Calculated properties

Q: What does r2SCAN+rVV10 give for NiMn (P-6m2) (remark: not the ground state; doubtful)?
A: The D(E) averaged from about 0.2 eV below to about 0.2 eV above E_F is 1.406 states/eV per atom and the mean carrier speed at the Fermi energy is 2.834 10⁵ m/s.

Q: What does r2SCAN+D3(BJ) give for ordered NbS1.25Se0.75 (P3m1) ((0001) plane strained biaxially by +1%) (remark: doubtful)?
A: The D(E) averaged from about 0.4 eV below to about 0.4 eV above E_F is 0.680 states/eV per atom.

Task: estimate the mBJ result for Pb2ZrTiO6 (P4/mmm) (at 12 GPa) (remark: doubtful).
Answer: electron effective mass m* 0.97 m_0

Task: estimate the PBEsol result for ThSb2 (P4/nmm) ((110) plane strained biaxially by +0.75%).
Answer: softest optical mode frequency at q = 0 (negative if unstable) 47.40 cm^-1

Task: estimate the RPBE result for ordered Zr0.5Ti0.5O2 (I-4m2).
Answer: V/N 13.4 Å³/atom

When NaTaO3 (orthorhombic perovskite, Pnma) is measured, the formation enthalpy is -1378 kJ/mol (powder, 298 K, oxide melt solution calorimetry with thermochemical cycle).
Q: What does LDA give for NaTaO3 (R-3) (remark: doubtful: it includes the strain energy of another functional's geometry)?
A: The ΔE_f is -2.93 eV atom⁻¹.

Task: estimate the PET-OMat-S (machine-learned potential) result for Au3PTe4 (I-42m).
Answer: ΔE_f 0.03 eV atom⁻¹

Experiment gives BP (F-43m) a band gap of 2.0 eV (298 K).
Task: estimate the HSE06 result for zincblende BP (F-43m).
Answer: theoretical energy band gap 2.00 eV